First-principles data

## tetragonal YHf4N5 (I4/m)
r2SCAN meta-GGA results
shear modulus of elasticity: 168 GPa
E: 414 GPa

## orthorhombic Y2AlGe3 (Pnma)
r2SCAN meta-GGA results
shear modulus of elasticity: 45 GPa
E: 113 GPa

## monoclinic CuMnO2
r²SCAN+U+rVV10 results
shear modulus of elasticity: 43 GPa
E: 117 GPa

## double perovskite Ca2InOsO6
r2SCAN meta-GGA results
shear modulus of elasticity: 75 GPa
E: 196 GPa

## orthorhombic Sn11OsO24 (Pmmm)
r2SCAN meta-GGA results
shear modulus of elasticity: 100 GPa
E: 258 GPa

## rhombohedral BaSb2B2O7 (R32)
r²SCAN+rVV10 results
shear modulus of elasticity: 38 GPa
E: 99 GPa

## Sr3Ga5 (P63/mmc)
r2SCAN meta-GGA results
shear modulus of elasticity: 29 GPa
E: 71 GPa

## cubic Ti4Sb3 (I-43d)
r2SCAN meta-GGA results
shear modulus of elasticity: 62 GPa
E: 157 GPa

## rhombohedral W8Cr (R-3)
r2SCAN meta-GGA results
shear modulus of elasticity: 153 GPa
E: 395 GPa

## monoclinic CuNb3O8 (P21/c)
r2SCAN meta-GGA results
shear modulus of elasticity: 55 GPa
E: 146 GPa

## rhombohedral Bi2Se2S (R-3m)
r²SCAN+D4 results
shear modulus of elasticity: 19 GPa
E: 48 GPa

## BaZrO3 (R-3)
r2SCAN meta-GGA results
shear modulus of elasticity: 42 GPa
E: 113 GPa
experiment: BaZrO3 (Pm-3m): Young's modulus = 243 GPa; BaZrO3 (cubic perovskite, Pm-3m): shear modulus = 103 GPa

## CaAcTl2 (Fm-3m)
r2SCAN meta-GGA results
shear modulus of elasticity: 14 GPa
E: 37 GPa

## rhombohedral GeAsTe3 (R-3)
r²SCAN+rVV10 results
shear modulus of elasticity: 16 GPa
E: 41 GPa

## monoclinic Ce3Th4O14 (C2/m)
r2SCAN meta-GGA results
shear modulus of elasticity: 85 GPa
E: 222 GPa

## tetragonal Tb2OsAl4Si2 (I4/mmm)
r2SCAN meta-GGA results
shear modulus of elasticity: 63 GPa
E: 156 GPa

## cubic VIr3 (Pm-3m)
GGA-PBEsol results
shear modulus of elasticity: 236 GPa
E: 580 GPa

## monoclinic Cu2Pd3Se4 (P21/c)
r²SCAN+rVV10 results
shear modulus of elasticity: 30 GPa
E: 80 GPa

## Zr5Si4 (Pnma)
r2SCAN meta-GGA results
shear modulus of elasticity: 85 GPa
E: 212 GPa

## hexagonal ErPdIn (P-62m)
r2SCAN meta-GGA results
shear modulus of elasticity: 33 GPa
E: 88 GPa

## C11b FeAl2, spin polarisation off
r2SCAN meta-GGA results
shear modulus of elasticity: 132 GPa
E: 312 GPa

## tetragonal SrInAlTe4 (P4/nbm)
r2SCAN meta-GGA results
shear modulus of elasticity: 14 GPa
E: 36 GPa

## NiAs-type aluminum monophosphide
r2SCAN meta-GGA results
shear modulus of elasticity: 57 GPa
E: 146 GPa

## MnCo5Ga4 (P4/mmm)
r2SCAN meta-GGA results
shear modulus of elasticity: 92 GPa
E: 235 GPa